Calculated properties

crystal; symmetry; case; method; remark; result; lab value
cubic Sn2Au; No. 225; -; DFT-PBEsol; -; formation energy -0.15 eV/atom; Sn2Au (ε, orthorhombic, Pbca): formation enthalpy -42.5 kJ/mol
3C-SiC; F-43m; +2% uniaxial strain along [110], other dimensions held; DFT-PBE; -; mean electron effective mass 0.30 m_e; unstrained SiC (cubic, F-43m): electron mass 0.345 m_e (average mass at X valley)
GaBAs2; P-4m2; +2.4% biaxial strain in the (001) plane; DFT-r2SCAN; -; strain normal to the (001) plane -1.535 %; -
Sr3CdO4; Pm-3m; -; DFT-PBEsol; doubtful: the cell and its end members may not have kept one structure; energy of mixing from CdO and SrO in the Fm-3m structure 24.48 meV/atom; -
Ba3Al3Si2GeH3; R3; -; PET-OMAD-S (machine-learned potential); -; "shear modulus (Hill average) 36.52 GPa; Young's modulus (Hill average) 87.50 GPa; highest zone-centre vibration of the computed cell 1220 cm⁻¹; energy of mixing from BaAlGeH and BaAlSiH in the P3m1 structure -0.054 meV/atom; Poisson's ratio (Hill average) 0.198; longitudinal speed of sound in a polycrystal 4.794 km/s"; -
cubic HgCsF3; No. 221; on the lattice of CsCdF3; HSE06@PBE; -; calculated smallest direct gap 5.493 eV; -
zinc-blende GaAs; -; -; rSCAN; -; volume 22.9 Å³/atom; volume 22.59 Å³/atom (diffraction)
cubic KH; No. 225; -; DFT-PBE; -; calculated smallest direct gap 3.433 eV; -
orthorhombic Li2K2TeS; No. 74; -; r2SCAN+D3(BJ); doubtful: it includes the strain energy of another functional's geometry; formation energy -1.36 eV/atom; -
β-AlLi; -; -; SevenNet-0 (machine-learned potential); -; volume 16.1 Å³/atom; -
Cu2O; Pn-3m; at 8 GPa; TPSS; -; hole mass (harmonic mean over directions) 0.332 m_e; Cu2O (cuprite, Pn-3m) at ambient pressure: hole mass 0.58 m_e
tetragonal ordered AlAs0.5Sb0.5; No. 115; +1% biaxial strain in the (001) plane; DFT-PBEsol; -; volume 26.2 Å³/atom; -